{"formula": "cubic palladium diselenide", "case": "yttrium substituting for palladium (Y_Pd), 1 out of 8", "xc": "DFT-r2SCAN", "substitutional energy [eV]": -3.0}
{"formula": "TiCoAl2 (11-20) surface", "sg": "#160", "case": "d_slab = 5.7 Å", "xc": "DFT-r2SCAN", "surface formation energy [J/m2]": 1.4}
{"formula": "chromium aluminum carbide (11-20) surface", "sg": "#160", "case": "d_slab = 7.0 Å", "xc": "PET-OMat-S (machine-learned potential)", "surface formation energy [J/m2]": 2.6}
{"formula": "LiCaCoH6", "sg": "F-43m", "case": "(110) surface, 7.1 Å film", "xc": "DFT-HSE06", "E_vac − E_VBM [eV]": 6.7}
{"formula": "CaPt2GeSi (100) surface", "sg": "#129", "case": "d_slab = 10.6 Å", "xc": "DFT-r2SCAN", "electronic density of states near the Fermi level (within about 0.2 eV) [states/eV per atom]": 0.371}
{"formula": "PdAu2 (10-11) surface", "sg": "#166", "case": "d_slab = 3.7 Å", "xc": "r2SCAN+SOC", "work function Φ [eV]": 5.1}
{"formula": "Li2CeN2 (10-11) surface", "sg": "#164", "case": "d_slab = 8.0 Å", "xc": "DFT-r2SCAN", "surface formation energy [J/m2]": 0.8}
{"formula": "delafossite copper indium oxide", "case": "platinum substituting for indium (Pt_In), 1 out of 7", "xc": "PET-OMat-S (machine-learned potential)", "substitutional energy [eV]": 3.5}
{"formula": "Si6C5Ge", "sg": "#6", "case": "neutral missing silicon atom (v_Si) (site 1 of 6), 24-atom simulation cell", "xc": "DFT-HSE06", "remark": "doubtful: the average over energy may be far from the value at the Fermi level itself, and can even change the other way", "electronic density of states near the Fermi level (within about 0.4 eV) [states/eV per atom]": 0.023}
{"formula": "Ca6S2OCl6", "sg": "#162", "xc": "rev-vdW-DF2", "remark": "doubtful: it includes the strain energy of another functional's geometry", "excess enthalpy over a mechanical mixture of P-3m1 Ca2SCl2 and P-3m1 Ca2OCl2 [meV/atom]": 31.32}
{"formula": "ScAuIn", "sg": "#194", "xc": "DFT-PBEsol", "electronic density of states near the Fermi level (within about 0.2 eV) [states/eV per atom]": 0.488}
{"formula": "TiMnCoSn", "sg": "F-43m", "case": "neutral Mn-on-Ti antisite, 32-atom cell, from the pure elements", "xc": "DFT-r2SCAN", "remark": "doubtful: the cells may be in different spin or electronic states, so their differences needn't come from the stated change", "formation energy [eV]": 1.2}
{"formula": "ordered Sr1.5Ca0.5Zn (110) surface", "sg": "#123", "case": "d_slab = 8.2 Å", "xc": "DFT-HSE06", "remark": "doubtful: it includes the strain energy of another functional's geometry", "surface formation energy [J/m2]": 0.5}
{"formula": "Li3MnO4", "sg": "Pmn21", "case": "F substituting for O (site 1 of 3), 6.25% F", "xc": "PBEsol+U", "cell spin magnetic moment [μB]": 9, "highest spin magnetic moment among all atomic sites [μB]": 3.054}
{"formula": "Ba2CuN2", "sg": "#139", "xc": "r2SCAN+SOC", "cell volume per atom [A^3/atom]": 21}
{"formula": "ordered In0.2Al0.8P", "sg": "#119", "case": "tin substituting for indium (Sn_In), 1 out of 5", "xc": "DFT-PBEsol", "substitutional energy [eV]": 1.1}
{"formula": "chalcopyrite magnesium silicon phosphide", "case": "indium substituting for magnesium (In_Mg), 1 out of 10", "xc": "DFT-HSE06", "calculated largest eigenvalue gap in the neighborhood of the Fermi level [eV]": 1.971, "calculated HOMO-LUMO gap [eV]": 0.000, "expt.": "undoped MgSiP2 (chalcopyrite, I-42d): band gap = 2.34 eV (UV-vis-NIR transmittance)"}
{"formula": "Pt3Ni5Ge3Si5", "sg": "#8", "case": "silver substituting for nickel (Ag_Ni) (next to 3 Ge, 3 Ni, 1 Pt and 3 Si), 1 out of 10", "xc": "DFT-HSE06", "electronic density of states near the Fermi level (within about 0.4 eV) [states/eV per atom]": 0.252}
{"formula": "BaFeTeO6", "sg": "#149", "case": "neutral native tellurium interstitial (Te_i), relative to the pure elements, supercell of 27 atoms", "xc": "DFT-r2SCAN", "remark": "doubtful: the reference from which the result counts may be unsound", "formation energy [eV]": 2.5}
{"formula": "ordered Sr0.75Ca0.25O", "sg": "#221", "case": "arsenic substituting for oxygen (As_O) (next to 2 Ca and 4 Sr), 1 out of 16", "xc": "DFT-HSE06", "calculated largest eigenvalue gap in the neighborhood of the Fermi level [eV]": 2.126, "calculated HOMO-LUMO gap [eV]": 0.976, "cell spin magnetic moment [μB]": 1, "highest spin magnetic moment among all atomic sites [μB]": 0.560}
{"formula": "Ca2Pd2Ga (100) surface", "sg": "#15", "case": "d_slab = 19.1 Å", "xc": "DFT-PBEsol", "electronic density of states near the Fermi level (within about 0.2 eV) [states/eV per atom]": 0.441}
{"formula": "Zr2S3", "sg": "#148", "xc": "DFT-r2SCAN", "lattice parameter along the a axis [Å]": 6.270, "unit-cell parameter c [Å]": 18.59}
{"formula": "HfSnO4", "sg": "#47", "case": "neutral missing hafnium atom (v_Hf) (site 2 of 2), relative to the pure elements, supercell of 24 atoms", "xc": "DFT-PBEsol", "formation energy [eV]": 17.8}
{"formula": "Mo2WNi3P3", "sg": "Amm2", "xc": "DFT-PBEsol", "electronic density of states near the Fermi level (within about 0.4 eV) [states/eV per atom]": 0.634, "excess enthalpy over a mechanical mixture of P-62m WNiP and P-62m MoNiP [meV/atom]": -2.335}